First-principles data

Ca4La2As3O2 [I4/mmm], neutral O interstitial, 44-atom cell, from the pure elements; optB86b-vdW (remark: doubtful: it includes the strain energy of another functional's geometry); E_f: -5.31 eV
tetragonal CuAuMg₄ [I422, #97], Cu-site Mn (Mn_Cu), 1 of 4 replaced; HSE12 (remark: doubtful); total spin magnetic moment of the cell: 4.046 μ_B
cubic Ru₇Hf₄Ge₆ [Im3̄m, #229], Hf-site Nb (Nb_Hf), 1 of 8 replaced; DFT-LDA (remark: doubtful: it includes the strain energy of another functional's geometry); substitution energy E_sub: 1.35 eV
tetragonal Co₄Mn [I4/m, #87], (110)-oriented surface, 11.6 Å slab; BEEF-vdW; magnetic moment per atom: 2.03 μ_B/atom
cubic InNiRhMg [F4̄3m, #216]; r²SCAN; atomic volume: 15.0 Å^3/atom
rhombohedral Ni₄Pt₂Co [R3m, #160], (112̄0)-oriented surface, 3.9 Å slab; r²SCAN; specific surface energy: 2.16 J/m2
Cs2NiH4 [I4/mmm], (100) surface, 12.2 Å film; HSE; E_vac − E_VBM: 4.07 eV
trigonal GaIn₂P₂As [P3̄m1, #164]; r²SCAN; atomic volume: 20.1 Å^3/atom
Ti5S4 [I4/m]; PET-OMat-S (machine-learned potential); enthalpy of formation: -1.29 eV per atom
CrSnO4 [I-4m2]; GGA-PBEsol; elastic stiffness coefficient c13: 139.1 GPa; elastic stiffness coefficient c33: 241.2 GPa; elastic stiffness coefficient c44: 28.96 GPa; highest spin magnetic moment among all atomic sites: 1.803 μ_B; Poisson's ratio (Voigt–Reuss–Hill average): 0.389; speed of sound (longitudinal, polycrystalline): 6.766 km s⁻¹
ceria (ceric oxide) [Fm3̄m, #225]; r²SCAN; calculated minimum direct band gap: 2.297 eV [experiment: smallest direct gap 3.27 eV (cubic fluorite, powder, UV-vis absorption)]
orthorhombic TlK₂Cl₃ [Immm, #71]; PET-OMAD-S (machine-learned potential); enthalpy of formation: -1.65 eV per atom
orthorhombic Mo₂NbTa [Pmmm, #47], neutral antisite Ta on the Mo sublattice (Ta_Mo) (next to 4 Mo and 4 Ta), 32-atom supercell, referenced to the pure elements; r²SCAN; E_f: 0.09 eV
hexagonal AlTi₄GeN₂ [P6̄m2, #187], (112̄0)-oriented surface, 6.0 Å slab; r²SCAN; specific surface energy: 2.14 J/m2
Ta3Si [P1], Sc substituting for Ta (4-fold site), 1 in 24; GGA-PBEsol (remark: doubtful: it relaxed to a cell whose proportions differ from the given one's by over 8%); substitution energy E_sub: 0.04 eV
Ge₄SSe₂Te, Se-site Br (Br_Se) (site 1 of 2) in a sheet, 1 of 8 replaced; HSE; calculated largest energy gap near the Fermi level: 0.589 eV; calculated E_gap (HOMO-LUMO): 0.000 eV
tetragonal Al₂NiRu₂ [I4mm, #107], (110)-oriented surface, 8.3 Å slab; HSE12; calculated band-gap energy: 0.00 eV
K2ScRuO6 [Fm-3m], Lu substituting for Sc, 1 in 4; PBEsol+DMFT; largest screened d-shell local moment in the paramagnetic phase: 0.398 μ_B; largest instantaneous d-shell magnetic moment: 1.740 μ_B
rhombohedral Sc₂AsSe [R3̄m, #166]; HSE; near-Fermi-level density of states (DOS, window half-width ≈ 0.2 eV): 0.336 states/eV per atom; mean Fermi speed: 6.773 10⁵ m/s
rhombohedral Cu₃AgNi [R3m, #160], (112̄0)-oriented surface, 7.8 Å slab; r2SCAN+rVV10; magnetic moment per atom: 0.11 μ_B/atom
orthorhombic Mo₂W₅Ta [Pbam, #55], neutral W-site vacancy (V_W) (site 3 of 3), 32-atom supercell, referenced to the pure elements; HSE (remark: doubtful: it includes the strain energy of another functional's geometry); E_f: 4.34 eV
orthorhombic Au₂ScMgSi₂ [Amm2, #38], Si-site Sn (Sn_Si), 1 of 8 replaced; HSE12; near-Fermi-level density of states (DOS, window half-width ≈ 0.4 eV): 0.233 states/eV per atom
monoclinic NiC₄N₂H₈O₄ [C2/m, #12], 2D sheet, 1L nanosheet; optPBE-vdW; E_vac − E_VBM: 4.97 eV
monoclinic Sc₄Te₅Se [C2, #5]; r²SCAN (remark: doubtful); me*: 0.87 m_0